DFT results

Within SevenNet-0+D3(BJ) (machine-learned potential), LaSi2TaO8 (I-4m2) is found to have a lowest optical phonon at the zone centre (negative if imaginary) of 89.78 cm⁻¹.
Within DFT-PBEsol, a (110)-oriented Li$_{2}$MgTl surface (Fm$\bar{3}$m) (9.4 Å thick film) is found to have a calculated band gap of 0.00 eV.
Within DFT-PBE, Sr$_{2}$HgBi$_{2}$ (Ibam) is found to have a density of states within about 0.4 eV of the Fermi level of 0.212 states/eV per atom.
Within DFT-PBE, Hf substituting for Ta (site 3 of 4) in TaNbP2 (Pmm2) (12.5% Hf) is found to have a density of states within about 0.4 eV of the Fermi level of 0.267 states/eV per atom.
Within PET-OMat-S (machine-learned potential), the (110) surface of GeSe$_{2}$ (germanium diselenide) (I$\bar{4}$2d) (12.9 Å thick film) is found to have a surface energy of 0.39 J/m2.
A neutral O interstitial in Sc2InAlO6 (R3) (40-atom cell) was studied in r²SCANh, where its calculated widest gap near the Fermi level equals 5.357 eV and its calculated gap between filled and empty levels equals 5.357 eV.
Within DFT-PBE, a (110)-oriented c-boron phosphide surface (4.8 Å thick film) is found to have a work function of 5.85 eV.
Within DFT-r2SCAN, a (11$\bar{2}$0)-oriented LaAlH$_{6}$ surface (R$\bar{3}$m) (16.1 Å thick film) (remark: doubtful: it includes the strain energy of another functional's geometry) is found to have a surface energy of 0.51 J/m2.
Within DFT (LDA), Pb4TeSe3 (R3m) is found to have an energy of formation of -0.45 eV/atom.
Within DFT-PBEsol, a sheet of TiSSe (P3m1) (1 monolayer) (remark: doubtful) is found to have a work function of 5.54 eV.
Within MACE-MPA-0+D3(BJ) (machine-learned potential), a sheet of Bi$_{2}$Sb$_{2}$STe$_{5}$ (Pm) (1 monolayer) is found to have a cleavage energy of 0.42 J/m2.
Within PET-MAD-S 1.6+D3(BJ) (machine-learned potential), the (001) surface of NaH (Fm-3m) (7.2 Å film) is found to have a surface energy of 0.40 J/m2.
A sheet of Al$_{7}$GaTe$_{2}$Se$_{2}$S$_{4}$ was studied in MACE-MPA-0 (machine-learned potential), where its energy of formation equals -0.69 eV/atom.
Within DFT-PBEsol, a (100) film of ThNi (thickness ~14 Å, Zr replacing the outermost Th atoms) is found to have a work function of 3.18 eV.
Within DFT (LDA), alpha-tin monoxide (P4/nmm) is found to have a density of states within about 0.2 eV of the Fermi level of 0.035 states/eV per atom.
GaSi$_{11}$N$_{16}$ (Pm) was studied in DFT-PBE, where its lattice constant a equals 7.701 Å, its lattice constant b equals 5.890 Å and its lattice constant c equals 7.733 Å.
A substitutional carbon impurity at the nitrogen site in GaAlN$_{2}$ (R$\bar{3}$m) (doped with 7.14% carbon) was studied in DFT-PBE, where its lattice constant a equals 2.961 Å, its lattice constant c equals 14.53 Å, its mean distance from the doped site to its 6 nearest neighbours equals 2.089 Å and its change in volume per atom equals 1.116 %.
chalcopyrite copper gallium diselenide was studied in PET-OMat-S (machine-learned potential), where its volume equals 22.6 Å³/atom. Experiment gives CuGaSe2 (I-42d) a volume of 21.76 Å³/atom (293 K, diffraction).
Within DFT-PBE, a neutral S vacancy (site 2 of 3) in a sheet of WSSe (27-atom cell, from the pure elements) is found to have a defect formation energy of 2.93 eV.
InGaSe$_{2}$ (C2/m) was studied in PBE+D3(BJ), where its bulk modulus equals 29 GPa.
Within rSCAN, a substitutional oxygen impurity at the nitrogen site (site 2 of 6) in ScAlN$_{2}$ (P3m1) (on 1 of 18 sublattice sites) is found to have a net spin moment of the cell of 0.937 μB and a largest spin moment on one atom of 0.080 μB.
The (010) surface of YTaO$_{4}$ (yttrium tantalate) (P2$_{1}$/c) (7.4 Å thick film) was studied in RPBE, where its ionization energy equals 7.29 eV.
The (0001) surface of K$_{3}$P (potassium phosphide) (P6$_{3}$/mmc) (5.1 Å thick film) was studied in DFT-PBEsol, where its calculated band gap equals 0.28 eV.
Within optB88-vdW, Mg$_{3}$ZnTeSe$_{3}$ (Imma) is found to have a hole mass (harmonic mean over directions) of 0.545 m_e.